First-principles data

We ran DFT (r2SCAN) on a Cl-on-F substitution (site 1 of 2) in In2TiF6 (space group C2/m) (sublattice concentration 1/18) (remark: doubtful: it includes the strain energy of another functional's geometry) and found that its substitutional energy is 2.44 eV.
When β-CuI (space group P-3m1) is calculated with HSE06+D3(BJ), the calculated maximum bandgap in the neighbourhood of the Fermi energy is 2.987 eV and the calculated energy gap between occupied and unoccupied states is 2.987 eV. Experiment gives CuI (F-43m) a band gap of 2.95 eV.
We ran vdW-DF3-opt2 on MgAu2F8 (space group C2/m) and found that its calculated electronic band gap is 1.75 eV.
We ran DFT (r2SCAN) on a neutral P vacancy (site 6 of 7) in Al6BP7 (space group R3m) (42-atom cell, from the pure elements) and found that its formation energy E_f is 4.36 eV.